formula, symmetry, case, measured, functional, cell volume per atom [Å3/atom]
MgHg3S4, "R3m, #160", under biaxial strain of +3% in the (11-20) plane, -, PBEsol, 25
Mo2As2P, "Imm2, #44", "Imm2 chemical order, 10% hetero-pairs", -, r²SCAN, 17
Ti2Pd7, "C2/m, #12", -, -, EAM (force field), 16
C4H10Br2CuN10, "P-1, #2", P = 4 GPa, "C4H10Br2CuN10 (P-1) at ambient pressure: volume 11.06 Å³/atom (295 K, diffraction)", MACE-MPA-0+D3(BJ) (machine-learned potential), 10
C14H12O8S4, "P-1, #2", -, "volume 11.43 Å³/atom (100 K, diffraction)", r2SCAN+D3(BJ), 11
Cd4Zn2S3Te3, "Cm, #8", -, -, PET-OMat-S (machine-learned potential), 29
C18H10Cl2N2O4, "P2_1/c, #14", P = 6 GPa, "C18H10Cl2N2O4 (P21/c) at ambient pressure: volume 10.73 Å³/atom (305 K, diffraction)", SCAN+rVV10, 8
HfCr4Al3, "P4/mmm, #123", -, -, r²SCAN, 15
RuVMo2N2, "Amm2, #38", -, -, r²SCAN, 12
K4Cd4As2BiSb, I4mm, -1.2% biaxial strain in the (110) plane, -, r²SCAN, 30
Sr2PdCd, P4/mmm, -, -, OFR2, 28
In2H2FBr3, P3m1, -, -, rev-vdW-DF2, 19
Sc5AlTe4, "I4/m, #87", P = 0.5 GPa, -, PET-OMat-S (machine-learned potential), 25
TiRu2Ni3Al4, P4mm, -, -, r²SCAN, 13
Sn4Pb2S3Te3, "P3m1, #156", -, -, r²SCAN, 29
Au4Si2TeSe5, "Cm, #8", -, -, PBEsol, 25